At the rev-vdW-DF2 level, Sn₂Pd (I4₁/acd, no. 142) shows a formation enthalpy of -0.4 eV/atom. When it is measured, the formation enthalpy is -150 kJ/mol (at 300 K, by direct drop calorimetry).
At the rev-vdW-DF2 level, α-VIr (Cmmm) shows a V spin magnetic moment ms of 0.00 μB.
At the PBE0 level, germanium shows a Debye temperature (ΘD) of 380 K. In experiments on Ge (Fd-3m), the Debye temperature is 360 K (diamond type).
At the HSEsol level, scheelite-type PbWO4 (I41/a) shows an a of 5.441 angstrom and a lattice parameter c of 11.881 angstrom. Measurements on it find a = 5.463, c = 12.055 Å (stolzite).
According to rev-vdW-DF2, scheelite-type hafnium germanate has a calculated band gap of 4.1 eV.
At the HSEsol level, CaC2-type barium acetylide shows a mean atomic volume of 22 Å3/atom.
According to r2SCANh, rock-salt AgBr (Fm-3m) has a highest vibrational frequency at Γ including longitudinal-transverse optical splitting of 129 1/cm and a LO phonon frequency at Γ of 129 1/cm. In the lab, AgBr (Fm-3m) shows a zone-centre LO phonon of 17.3 meV.
At the revPBE+D3 level, half-Heusler HfCoSb (F-43m) shows an elastic constant C33 of 306 GPa, an elastic constant C44 of 82.6 GPa and an elastic constant C66 of 82.6 GPa.
At the vdW-DF2 level, C15 yttrium dialuminide shows an isotropic shear modulus of 54.2 GPa, a Young's modulus (isotropic average) of 131 GPa, an isotropic Poisson ratio ν of 0.211, an elastic constant C11 of 159 GPa, an elastic constant C12 of 33.7 GPa and an elastic constant C13 of 33.7 GPa. Experiment gives it a C11 of 171 GPa.
At the LDA level, full-Heusler SnMnPd₂ shows a magnetization M of 1.0 μ_B/atom. Experimentally, SnMnPd2 (Fm-3m) has a saturation moment per atom of 1.058 μB (saturation magnetisation).
At the MS2 level, millerite (NiS) (R3m) (remark: in its own antiferromagnetic order) shows a magnetization M of 0.0 μ_B/atom.
At the HSEsol level, CrSc₃O₆ (R-3, no. 148) (remark: the highest of several in any direction) shows a LO phonon frequency at Γ of 764 1/cm.
According to HSE06, potassium tetrahydroborate (P4₂/nmc, no. 137) has a calculated direct band gap of 7.42 eV.
At the revPBE+D3, Reuss's bound, as under hydrostatic pressure level, monoclinic ZrO2 (P21/c) shows a bulk modulus B0 of 131 GPa. In experiments on it, the bulk modulus is 187 GPa (single crystal, average of single-crystal elastic constants from Brillouin scattering).
According to r2SCAN0, cobalt triphosphide (Im-3, no. 204) has an elastic constant C33 of 363 GPa, an elastic constant C44 of 136 GPa and an elastic constant C66 of 136 GPa.
At the PBE level, Ba₂RbP₅O₁₅ (Pc, no. 7) shows a mean atomic volume of 16 Å3/atom. As measured, it has a volume of 14.94 Å³/atom (173 K, diffraction).
At the PBE level, rocksalt yttrium monosulfide shows an isotropic shear modulus of 43.4 GPa, a Young's modulus (isotropic average) of 113 GPa, an isotropic Poisson ratio ν of 0.301, an elastic constant C11 of 229 GPa, an elastic constant C12 of 27.5 GPa and an elastic constant C13 of 27.5 GPa. When it is measured, the shear modulus is 48.9 GPa (from the elastic constants, on a single crystal), the Young's modulus is 125.5 GPa (single crystal, isotropic average of ultrasonic single-crystal elastic constants), the Poisson's ratio is 0.284 (single crystal, isotropic average of ultrasonic single-crystal elastic constants), the C11 is 250 GPa and the C12 is 20 GPa.
At the LDA level, B20 cobalt monosilicide shows a magnetization M of 0.0 μ_B/atom.
According to PBE+D3, braunite Mn₇SiO₁₂ (remark: D3 may have made this false) has a mean atomic volume of 10 Å3/atom. Experimentally, it has a volume of 10.38 Å³/atom (diffraction).
According to LAK, cuprostibite (dicopper antimonide) has a mean atomic volume of 17 Å3/atom. Experiment gives it a volume of 16.28 Å³/atom (diffraction).
At the r2SCAN+rVV10 level, chalcopyrite cadmium tin arsenide (I-42d, no. 122) shows an isotropic shear modulus of 25.3 GPa, a Young's modulus (isotropic average) of 66.3 GPa, an isotropic Poisson ratio ν of 0.309, an elastic constant C11 of 79.6 GPa, an elastic constant C12 of 46.8 GPa and an elastic constant C13 of 47.4 GPa. In experiments on it, the Young's modulus is 75 GPa.
According to PBEsol, tarapacaite (potassium chromate(VI)) (remark: the highest of several in any direction) has a LO phonon frequency at Γ of 977 1/cm.
According to r2SCAN, indium(III) antimonide has a mean atomic volume of 35 Å3/atom. Measurements on it find a volume of 33.85 Å³/atom (diffraction).
According to TASK, T′-neodymium cuprate (on the r2SCAN+U structure) (remark: 4f levels left out) has a calculated direct band gap of 0.88 eV.
At the vdW-DF3-opt2 level, FeOCl (Pmmn) shows a calculated direct band gap of 0.33 eV.
At the vdW-DF3-opt2 level, B1 niobium monocarbide shows a bulk modulus B0 of 311 GPa. In the lab, it shows a bulk modulus of 296 GPa.
According to optB88-vdW, delafossite CrPdO₂ has an a of 2.914 angstrom and a lattice parameter c of 18.361 angstrom. Experimentally, it has a = 2.923, c = 18.093 Å (delafossite, 300 K, hexagonal setting, synchrotron X-ray powder diffraction).
At the r2SCANh level, LiH (Fm-3m) (remark: without LO-TO splitting) shows a highest-frequency Γ mode without LO–TO splitting of 607 1/cm. Experiment gives it a highest zone-centre phonon of 590.4 cm⁻¹ (zone-centre TO phonon).
According to r2SCANh, Ga₃Rh (P4₂/mnm, no. 136) has an a of 6.470 angstrom and a lattice parameter c of 6.536 angstrom. Experimentally, it has a = 6.481, c = 6.527 Å (powder XRD).
According to PBEsol, sodium ditungstate (Cmce, no. 64) has an electronic part of the relative permittivity (εel) of 3.26.
According to PBEsol, Cs2Cd3Te4 (Ibam) has a mean atomic volume of 37 Å3/atom. Measurements on Cs2Cd3Te4 (Ibam) find a volume of 37.08 Å³/atom (diffraction).
According to r2SCAN+D4, Ga₃SmK₃B₁₂S₁₂I (P6₃22, no. 182) has an a of 12.848 angstrom and a lattice parameter c of 9.278 angstrom. When it is measured, a = 12.921, c = 9.318 Å (293 K, diffraction).